Computed values

Rb3OI (Pm-3m, No. 221), chlorine incorporated on the iodine sublattice (ClI), 1 in 7 by r2SCAN+D4 -> theoretical maximum bandgap in the neighbourhood of the Fermi energy 1.006 eV, theoretical energy separation between the highest filled and lowest empty states 1.006 eV
AlB2-type WB2 by MS2 -> theoretical energy gap 0.00 eV; vs experimental value: WB2 (P63/mmc): band gap 0 eV (metallic, no gap)
AlCaSiN3 (100) (P2_1, No. 4), 4.9 Å film by hybrid DFT (HSE06) -> theoretical energy gap 2.80 eV; vs experimental value: bulk AlCaSiN3 (alloy, Cmc21): band gap 5.0 eV
TaWSi4 (P4/mmm), (101) surface, 12.0 Å film by DFT (r2SCAN) -> average DOS within approximately ±0.2 eV of the Fermi level 0.399 states/eV per atom
RuTiSr3O7 (I4mm, No. 107), neutral vacant strontium site (VSr) (site 1 of 3), 48-atom cell by DFT (r2SCAN) -> maximum local spin moment 1.474 μB
VZrF6 (I4/mmm, No. 139), neutral vacant vanadium site (Va_V), 32-atom cell by DFT (r2SCAN) -> cell spin magnetic moment 2.956 μB, maximum local spin moment 2.276 μB
Au3Pt5Ti (Imm2, No. 44) by SevenNet-0 (machine-learned potential) -> mean atomic volume 16.3 Å3/atom
CdZn3S3Te (Cm) by hybrid DFT (HSE06) -> theoretical maximum bandgap in the neighbourhood of the Fermi energy 1.215 eV, theoretical energy separation between the highest filled and lowest empty states 1.215 eV
Pb2MgS3 (P-3m1, No. 164), phosphorus incorporated on the sulfur sublattice (PS) (next to 3 Mg and 3 Pb), 1 in 12 by DFT (r2SCAN) -> lattice parameter a 4.010 Å, lattice parameter c 10.13 Å, average bond length at the dopant site (6 nearest neighbors) 2.796 Å, relative variation of the volume per atom -0.299 %
β-CsBiS2 (P21/c), (001) surface, 10.8 Å film by HSE12s -> theoretical direct gap Eg,dir 2.577 eV; vs experimental value: bulk CsBiS2 (β, CsSbS2 type, P21/c): band gap 1.43 eV
Pt3Ni3Co4 (Cmmm, No. 65) by DFT (PBEsol) (remark: doubtful: it relaxed to a cell whose proportions differ from the given one's by over 8%) -> enthalpy of formation -0.07 eV/atom
CuNiCa2 (11-20) (R3m, No. 160), 8.1 Å film by mBEEF -> average DOS within approximately ±0.2 eV of the Fermi level 0.691 states/eV per atom